{"compound": "monoclinic Hf2S2SeTe", "space_group": "Pm", "system": "nanosheet, number of layers: 2", "method": "r2SCAN+D3(BJ)", "cleavage energy [J/m2]": 0.33}
{"compound": "rhombohedral NiCu4", "space_group": "R-3m", "system": "(10-11) surface, 4.3 Å thick layer", "method": "DFT (PBEsol)", "WF [eV]": 4.71}
{"compound": "rhombohedral ordered CdSe0.5Te0.5", "space_group": "R3m", "method": "DFT (PBEsol)", "a [Å]": 4.437, "c lattice constant [Å]": 21.72}
{"compound": "Al2InGa5As8", "space_group": "Cm", "method": "r2SCAN meta-GGA", "cell volume per atom [Å³/atom]": 23.4}
{"compound": "orthorhombic ordered Ge0.25Si0.75", "space_group": "Imm2", "system": "(010) surface, 6.4 Å layer with hydrogen surface passivation", "method": "rev-vdW-DF2", "surface formation energy with respect to the bulk and H2 molecules [J/m2]": 0.335}
{"compound": "PdAu2", "system": "(001) slab, ~12 Å thick, outermost Au replaced by Ag", "method": "DFT (PBE)", "D(E) averaged from about 0.2 eV below to about 0.2 eV above E_F [states/eV per atom]": 0.405}
{"compound": "Ge3Hf3N8", "space_group": "C2", "method": "DFT-LDA", "computed band gap E_g [eV]": 1.65}
{"compound": "cubic GaSb", "method": "PET-MAD-S 1.6 (machine-learned potential)", "cell volume per atom [Å³/atom]": 28.9}
{"compound": "cubic VFe", "space_group": "Pm-3m", "method": "r2SCAN meta-GGA", "remark": "doubtful", "net spin moment [μB per atom]": 0.42, "expt.": "net moment 0.41 μB/atom (roughly)"}
{"compound": "w-InN", "system": "(11-20) surface, 3.6 Å thick layer", "method": "HSEsol", "computed band gap E_g [eV]": 1.95, "expt.": "bulk InN (P63mc): band gap 0.7 eV (approximate)"}
{"compound": "hexagonal ReWS2Se2", "space_group": "P-6m2", "method": "optB88-vdW", "D(E) averaged from about 0.4 eV below to about 0.4 eV above E_F [states/eV per atom]": 0.374}
{"compound": "cubic MgZnGa4O8", "space_group": "F-43m", "system": "neutral zinc on the gallium site, 28-atom cell, chemical potentials of the pure elements", "method": "DFT (PBEsol)", "defect formation energy [eV]": 3.01}
{"compound": "Ge3Si2C", "space_group": "P3m1", "system": "(11-20) surface, 3.7 Å film", "method": "PBE+D3(BJ)", "ionization potential [eV]": 4.70}
{"compound": "monoclinic Ti2NbTa2C5", "space_group": "C2/m", "system": "neutral titanium vacancy, 30-atom cell, chemical potentials of the pure elements", "method": "PET-OMAD-S (machine-learned potential)", "defect formation energy [eV]": 6.25}
{"compound": "trigonal MgSiN2", "space_group": "P3m1", "system": "(11-20) surface, 4.7 Å thick layer", "method": "PBE0@PBE", "ionization potential [eV]": 6.42}
{"compound": "tetragonal YC2", "space_group": "I4/mmm", "system": "Zr substituting for Y, 1 in 8", "method": "DFT-LDA", "D(E) averaged from about 0.4 eV below to about 0.4 eV above E_F [states/eV per atom]": 0.276}